Computed values

monoclinic TaInSr₂O₆ in C2/m, monoclinic, sulfur incorporated on the oxygen sublattice (SO) (3-fold site), site fraction 1/24
functional: HSE06
calculated maximum gap around the Fermi energy: 4.771 eV
calculated energy of the lowest unoccupied state relative to the highest occupied state: 4.771 eV
experimental value: undoped TaInSr2O6 (P21/c): band gap 3.84 eV (powder, diffuse reflectance)

cubic MoNaF₆ in Fm3̄m, cubic, (001)-oriented surface, film thickness 8.4 Å
functional: r2SCAN
E_vac − E_CBM: 5.46 eV

Sc2CoSi2 in P4/mbm, neutral Sc vacancy, 30-atom cell, from the pure elements
functional: PBEsol
formation energy E_f: 3.46 eV

trigonal AlCo₂Si₂ in P3̄m1, trigonal, beryllium incorporated on the silicon sublattice (BeSi), 25% Be substitution
functional: r2SCAN
near-Fermi-level density of states (DOS, window half-width ≈ 0.4 eV): 0.576 states/eV per atom

α-magnesium nitride, cobalt incorporated on the magnesium sublattice (CoMg), site fraction 1/24
functional: r2SCAN
energy of substitution: 2.33 eV

tetragonal Cu₄Co₃ in I4mm, tetragonal, (100)-oriented surface, film thickness 3.7 Å
functional: PBEsol
WF: 4.43 eV

orthorhombic VNbC in Pnma, orthorhombic, (010)-oriented surface, film thickness 8.9 Å
functional: r2SCAN
WF: 3.39 eV

hexagonal GaRhLa in P6₃/mmc, hexagonal, (112̄0)-oriented surface, film thickness 8.7 Å
functional: SOGGA
near-Fermi-level density of states (DOS, window half-width ≈ 0.2 eV): 0.769 states/eV per atom